First-principles data

DFT-LDA run on cubic intermetallic Hf₃Al (Pm3̄n, #223), keeping the Nb₃Al lattice finished: electronic DOS in a window of about ±0.2 eV centered on the Fermi energy = 0.998 states/eV per atom
DFT (PBEsol) run on Al2Zr2TeSe (P4mm), +2% biaxial strain in the (110) plane (remark: doubtful) finished: n(589 nm) = 2.758
MACE-MPA-0 (machine-learned potential) run on tetragonal yttrium nickel indium germanide Y₂Ni₃InGe₄ (P4̄m2, #115) finished: ΔE_f = -0.58 eV/atom
DFT (PBEsol) run on orthorhombic HgSrGeSe₄ (Ama2, #40) finished: cell volume per atom = 27.4 Å³ per atom; vs experiment: volume = 27.61 Å³/atom (293 K, diffraction)
EAM (force field) run on tetragonal intermetallic Ti₄Ni (I4/m, #87) finished: cell volume per atom = 16.4 Å³ per atom
HSE06 hybrid DFT run on Na2MoF6 (P-31m), -0.75% biaxial strain in the (10-10) plane finished: largest atomic spin magnetic moment = 1.736 Bohr magnetons
r2SCAN meta-GGA run on cubic intermetallic NiAuAgIn (F4̄3m, #216) finished: ΔE_f = -0.01 eV/atom
r²SCAN+D3(BJ) run on tetragonal Fe₂Ca₃O₅Br₂ (I4/mmm, #139), biaxially strained by -4.5% in the (001) plane finished: cell volume per atom = 14.9 Å³ per atom
HSE06 hybrid DFT run on tetragonal SnAl₄GeTe₂ (I4̄, #82), -2.4% [110] uniaxial strain (remark: doubtful) finished: CBM effective mass = 0.22 m_0
PET-OMat-S (machine-learned potential) run on ZrPdGa (P63/mmc) finished: ΔE_f = -0.75 eV/atom
DFT (PBEsol) run on FeCo2Ga (Fm-3m), at 4.5 GPa finished: cell volume per atom = 11.1 Å³ per atom; vs experiment: FeCo2Ga (Fm-3m) at ambient pressure: volume = 11.80 Å³/atom (diffraction)
TM run on hexagonal intermetallic CrMoRu₆ (P6̄m2, #187), +2% [112̄0] uniaxial strain finished: theoretical E_g = 0.00 eV
vdW-DF-cx run on tetragonal intermetallic ScMn₂Ga₄ (I4/mmm, #139) finished: theoretical E_g = 0.00 eV
DFT-LDA run on SnTaVS6 (P-31m) (remark: not the ground state; doubtful: it includes the strain energy of another functional's geometry) finished: total energy with respect to the P312-ordered phase = 9.658 meV per atom
r2SCAN meta-GGA run on orthorhombic copper antimony ditelluride (Amm2, #38) finished: cell volume per atom = 25.4 Å³ per atom
vdW-DF-cx run on Sr3MoO6 (P21/c), at 4 GPa finished: theoretical minimum direct energy gap = 2.494 eV